First-principles data

According to r²SCAN, klockmannite CuSe in P63/mmc (-0.75% biaxial strain in the (0001) plane) has a lattice constant a of 3.957 Å, a lattice constant c of 17.40 Å, a density of 6.018 g/cm³, a mean distance to the nearest neighbour of 2.352 Å, a shortest distance from Se to its first shell of neighbours of 2.284 Å and a longest distance from Se to its first shell of neighbours of 2.465 Å. As measured, unstrained CuSe (P63/mmc) has a = 3.939, c = 17.25 Å (powder, X-ray diffraction). As measured, unstrained CuSe (klockmannite (α), P63/mmc) has a density of 5.99 g/cm³.
According to PBEsol, Bi2FeAlO6 in R3 (-2% biaxial strain in the (0001) plane) (remark: not the ground state) has a lattice constant a of 5.378 Å, a lattice constant c of 13.79 Å, a density of 8.607 g/cm³, a mean distance to the nearest neighbour of 1.989 Å, a shortest distance from Bi to its first shell of neighbours of 2.302 Å and a longest distance from Bi to its first shell of neighbours of 2.425 Å.
According to PBE, Ru4Co in R-3m (+1.2% biaxial strain in the (0001) plane) has a lattice constant a of 2.706 Å, a lattice constant c of 32.17 Å, a density of 11.31 g/cm³, a mean distance to the nearest neighbour of 2.635 Å, a shortest distance from Ru to its first shell of neighbours of 2.604 Å and a longest distance from Ru to its first shell of neighbours of 2.706 Å.
According to PBE+U, K4CoZn3F12 in Cmmm has a lattice constant a of 8.258 Å, a lattice constant b of 16.52 Å and a lattice constant c of 4.130 Å.
According to r²SCAN, niobium(V) oxide in I4/mmm (at 2 GPa) has a lattice constant a of 5.228 Å, a lattice constant c of 9.512 Å, a density of 3.396 g/cm³ and a mean distance to the nearest neighbour of 1.899 Å. As measured, Nb2O5 (phase not stated) at ambient pressure has a density of 4.55 g/cm³.
According to r²SCAN, LaPd3B in Pm-3m (at 4 GPa) has a lattice constant a of 4.352 Å, a density of 9.447 g/cm³, a mean distance to the nearest neighbour of 2.356 Å, a shortest distance from Pd to its first shell of neighbours of 2.176 Å, a longest distance from Pd to its first shell of neighbours of 2.176 Å and a change in volume of -2.714 %. When LaPd3B (Pm-3m) at ambient pressure is measured, a = 4.229 Å (diffraction).
At the PBEsol level, CdZn3O4 in R3m (+1.5% biaxial strain in the (0001) plane) shows a lattice constant a of 3.335 Å, a lattice constant c of 32.52 Å, a density of 5.926 g/cm³, a mean distance to the nearest neighbour of 1.992 Å, a shortest distance from O to its first shell of neighbours of 1.946 Å and a longest distance from O to its first shell of neighbours of 2.205 Å.
According to PBE+U, Fe2SnBiO6 in R3 has a lattice constant a of 5.534 Å and a lattice constant c of 14.31 Å.
At the r²SCAN level, Sn2Ge3SSe4 in Cm (+0.5% biaxial strain in the (001) plane) shows a lattice constant a of 12.77 Å, a lattice constant b of 5.841 Å, a lattice constant c of 9.061 Å, a density of 5.316 g/cm³, a mean distance to the nearest neighbour of 2.590 Å and a longest distance from Ge to its first shell of neighbours of 3.435 Å.
At the r²SCAN level, TiWO5 in Amm2 (+2.4% biaxial strain in the (001) plane) shows a lattice constant a of 3.852 Å, a lattice constant b of 3.894 Å, a lattice constant c of 12.54 Å, a density of 5.502 g/cm³, a mean distance to the nearest neighbour of 1.906 Å and a shortest distance from O to its first shell of neighbours of 1.809 Å.
At the PBEsol level, YSc4In3N8 in Pm (+2% biaxial strain in the (001) plane) shows a lattice constant a of 5.743 Å, a lattice constant b of 3.322 Å, a lattice constant c of 10.61 Å, a density of 6.032 g/cm³, a mean distance to the nearest neighbour of 2.276 Å and a shortest distance from In to its first shell of neighbours of 2.300 Å.
According to PBE+D3(BJ), In3GaTeSe3 in P3m1 (-1% uniaxial strain along [11-20]) has a lattice constant a of 4.044 Å, a lattice constant c of 16.59 Å, a density of 5.540 g/cm³, a mean distance to the nearest neighbour of 2.649 Å, a shortest distance from In to its first shell of neighbours of 2.617 Å and a longest distance from In to its first shell of neighbours of 2.790 Å.
According to LDA, ScIn4GaN6 in P3m1 has a lattice constant a of 3.453 Å, a lattice constant c of 16.53 Å, a density of 6.401 g/cm³, a mean distance to the nearest neighbour of 2.070 Å, a shortest distance from In to its first shell of neighbours of 2.119 Å and a longest distance from In to its first shell of neighbours of 2.170 Å.
According to PBE, zinc metagermanate in C2/c (+1.2% uniaxial strain along [001]) has a lattice constant a of 10.27 Å, a lattice constant b of 9.538 Å, a lattice constant c of 5.556 Å, a density of 4.883 g/cm³, a mean distance to the nearest neighbour of 1.824 Å and a shortest distance from O to its first shell of neighbours of 1.773 Å.
According to PBE, Ge2Sb2Te5 in Cm (+1% uniaxial strain along [001]) has a lattice constant a of 13.75 Å, a lattice constant b of 6.117 Å, a lattice constant c of 9.745 Å, a density of 5.849 g/cm³, a mean distance to the nearest neighbour of 2.852 Å and a shortest distance from Ge to its first shell of neighbours of 2.739 Å. As measured, unstrained Ge2Sb2Te5 (trigonal, P-3m1) has a density of 6.441 g/cm³ (X-ray density).
At the PBEsol level, Ba3B2As4 in P2_12_12_1 (at 6 GPa) shows a lattice constant a of 4.381 Å, a lattice constant b of 12.97 Å, a lattice constant c of 16.07 Å, a density of 5.333 g/cm³, a mean distance to the nearest neighbour of 2.253 Å and a shortest distance from B to its first shell of neighbours of 1.845 Å.
At the PBEsol level, fcc palladium shows a lattice constant a of 3.873 Å, a density of 12.17 g/cm³, a mean distance to the nearest neighbour of 2.738 Å, a shortest distance from Pd to its first shell of neighbours of 2.738 Å and a longest distance from Pd to its first shell of neighbours of 2.738 Å. Experiment gives it a = 3.89 Å (cubic) and a density of 12.02 g/cm³ (cubic, 293 K).
At the PBE level, ZrTiO4 in Cmmm (-0.8% biaxial strain in the (100) plane) shows a lattice constant a of 6.733 Å, a lattice constant b of 6.725 Å, a lattice constant c of 3.108 Å, a density of 4.793 g/cm³, a mean distance to the nearest neighbour of 2.002 Å and a shortest distance from Ti to its first shell of neighbours of 1.980 Å. Experimentally, unstrained ZrTiO4 (orthorhombic, Pbcn) has a density of 5.15 g/cm³ (theoretical density from unit cell).
According to PBE, B2 NiGa has a lattice constant a of 2.919 Å, a density of 8.570 g/cm³ and a mean distance to the nearest neighbour of 2.528 Å. In experiments on it, a = 2.88 Å (CsCl type).
At the PBE level, Tm6MnGe2S14 in P3 shows a lattice constant a of 9.620 Å and a lattice constant c of 5.953 Å.
According to PBEsol, Ba2CaOsO6 in Fm-3m (remark: not the ground state) has a lattice constant a of 8.322 Å, a density of 6.926 g/cm³, a mean distance to the nearest neighbour of 2.159 Å, a shortest distance from Ba to its first shell of neighbours of 2.946 Å and a longest distance from Ba to its first shell of neighbours of 2.946 Å. Experiment gives Ba2CaOsO6 (Fm-3m) a = 8.319 Å (double perovskite).
According to PBEsol, Ruddlesden–Popper Li2SrNb2O7 in Cmcm (-1.5% uniaxial strain along [010]) has a lattice constant a of 18.05 Å, a lattice constant b of 5.501 Å, a lattice constant c of 5.602 Å, a density of 4.768 g/cm³, a mean distance to the nearest neighbour of 1.997 Å and a shortest distance from Nb to its first shell of neighbours of 1.861 Å. In the lab, Li2SrNb2O7 (Cmcm) shows a = 18.007, b = 5.598, c = 5.592 Å (diffraction, on the paper's own axes).
At the PBEsol level, MnZn3SeTe3 in Amm2 shows a lattice constant a of 4.256 Å, a lattice constant b of 8.411 Å, a lattice constant c of 11.99 Å, a density of 5.516 g/cm³, a mean distance to the nearest neighbour of 2.542 Å and a shortest distance from Te to its first shell of neighbours of 2.596 Å.
At the PBEsol level, In2Al2BAs5 in Cm shows a lattice constant a of 20.85 Å, a lattice constant b of 3.966 Å, a lattice constant c of 5.695 Å, a density of 4.905 g/cm³, a mean distance to the nearest neighbour of 2.346 Å and a β of the conventional cell of 105.8 °.
According to PBE, Hf2NbO6 in P-3m1 (-3.6% uniaxial strain along [0001]) has a lattice constant a of 3.614 Å, a lattice constant c of 8.478 Å, a density of 9.451 g/cm³, a mean distance to the nearest neighbour of 2.148 Å, a shortest distance from Hf to its first shell of neighbours of 2.153 Å and a longest distance from Hf to its first shell of neighbours of 2.201 Å.
According to PBEsol, KFeSe2 in C2/c (+0.75% biaxial strain in the (001) plane) has a lattice constant a of 7.170 Å, a lattice constant b of 11.61 Å, a lattice constant c of 5.409 Å, a density of 4.045 g/cm³, a mean distance to the nearest neighbour of 2.565 Å and a shortest distance from Se to its first shell of neighbours of 2.309 Å.
According to PBE+U, NaCrSn2O6 in C2/c has a lattice constant a of 10.59 Å, a lattice constant b of 9.390 Å, a lattice constant c of 5.253 Å and a β of the conventional cell of 90.30 °.
According to PBEsol, Co2GaAl in P4/mmm (+3% uniaxial strain along [110]) has a lattice constant a of 2.877 Å, a lattice constant c of 5.570 Å, a density of 7.732 g/cm³, a mean distance to the nearest neighbour of 2.438 Å, a shortest distance from Ga to its first shell of neighbours of 2.436 Å and a longest distance from Ga to its first shell of neighbours of 2.487 Å.
At the rev-vdW-DF2 level, PbReSe4 in P3m1 (at 1.5 GPa) shows a lattice constant a of 3.682 Å, a lattice constant c of 11.68 Å, a density of 8.588 g/cm³, a mean distance to the nearest neighbour of 2.686 Å and a mean distance from the Pb site to its 6 nearest neighbours of 2.814 Å.
At the r2SCAN+D3(BJ) level, Hf2ZrS5Se in P3m1 (+1.5% biaxial strain in the (0001) plane) shows a lattice constant a of 3.712 Å, a lattice constant c of 17.61 Å, a density of 5.432 g/cm³, a mean distance to the nearest neighbour of 2.570 Å, a shortest distance from S to its first shell of neighbours of 2.542 Å and a longest distance from S to its first shell of neighbours of 2.572 Å.
According to r2SCAN+D3(BJ), In3Ga3S2Se4 in Cm (-2% uniaxial strain along [100]) has a lattice constant a of 16.33 Å, a lattice constant b of 3.821 Å, a lattice constant c of 11.98 Å, a density of 5.017 g/cm³, a mean distance to the nearest neighbour of 2.471 Å and a shortest distance from Se to its first shell of neighbours of 2.432 Å.
At the PBE level, La3YO6 in R-3 (-1% biaxial strain in the (0001) plane) shows a lattice constant a of 10.06 Å, a lattice constant c of 11.98 Å, a density of 5.703 g/cm³, a mean distance to the nearest neighbour of 2.318 Å, a shortest distance from O to its first shell of neighbours of 2.275 Å and a longest distance from O to its first shell of neighbours of 2.539 Å.